Calculations on Ca2RhNiZn (Imm2) with HISS yield a theoretical band gap of 0.00 eV. Calculations on Al2PSb (R3m) (at 2 GPa) with GW (G₀W₀@r2SCAN) yield a theoretical band gap of 0.91 eV. With DFT-HSE06, we obtain for trigonal NaFeO6Br (P312) (lattice parameters set to NaFeO6I values) a theoretical band gap of 2.62 eV. Calculations on monoclinic HfTaSi2O7 (C2) with DFT-HSE06 yield a theoretical band gap of 0.00 eV. With DFT-HSE06, we obtain for monoclinic Ga4SbAs3 (Cm) a theoretical band gap of 0.48 eV. In experiments on GaAs0.75Sb0.25 (alloy, F-43m), the band gap is 1.08 eV (film, 300 K, photoemission). Calculations on monoclinic HfSnS4 (Cm) with HSE06+D3(BJ) yield a theoretical band gap of 2.02 eV. With DFT-HSE06, we obtain for rhombohedral Ca2LaNbO6 (R3) (+2% biaxial strain in (0001), no Poisson relaxation) a theoretical band gap of 5.29 eV. With DFT-HSE06, we obtain for monoclinic MgPb2SnTe2S2 (P2/m) a theoretical band gap of 0.22 eV. With DD-r2SCANH, we obtain for tetragonal YPbO2Cl (I4mm) (lattice parameters set to LaPbO2Cl values) a theoretical band gap of 4.90 eV. Calculations on Mg5S3SeTe (Imm2) (at 2 GPa) with r2SCAN+D3(BJ)-ATM yield a theoretical band gap of 2.34 eV. Calculations on tetragonal BaO2 (I4/mmm) (-3% uniaxial strain along [100]) with WC yield a theoretical band gap of 2.08 eV. With AM05+SOC, we obtain for cubic Ta (tantalum) (Im-3m) a theoretical band gap of 0.00 eV. Measurements on it find a band gap of 0 eV (a metal, no gap).